DFT results

With hybrid DFT (HSE06), we obtain for triclinic Rb2AuBr2Cl2 (P-1) a theoretical band gap of 1.6 eV.
With hybrid DFT (HSE06), we obtain for Tl2Cu3AcF12 (R-3m) a theoretical band gap of 0.0 eV.
Experiment gives LaSb (NaCl type, Fm-3m) a band gap of 0 eV (a metal, no gap). With hybrid DFT (HSE06), we obtain for tetragonal lanthanum antimonide (LaSb) (P4/mmm) a theoretical band gap of 0.0 eV.
With hybrid DFT (HSE06), we obtain for monoclinic sodium lithium lead oxide (NaLiPbO3) (C2/m) a theoretical band gap of 2.8 eV.
Experiment gives Rb2TeBr6 (Fm-3m) an optical gap of 2.07 eV (powder, UV-visible absorption edge). Calculations on tetragonal Rb2TeBr6 (I4/m) with hybrid DFT (HSE06) yield a theoretical band gap of 2.5 eV.
With hybrid DFT (HSE06), we obtain for triclinic C12H20N6O2 (P-1) a theoretical band gap of 5.6 eV.
Calculations on monoclinic thallium copper manganese chloride (Tl3CuMn2Cl9) (C2/m) with hybrid DFT (HSE06) yield a theoretical band gap of 1.5 eV.
With r2SCAN+rVV10, we obtain for rhombohedral rubidium potassium cerium selenide (Rb4KCe3Se8) (R-3m) a theoretical band gap of 0.0 eV.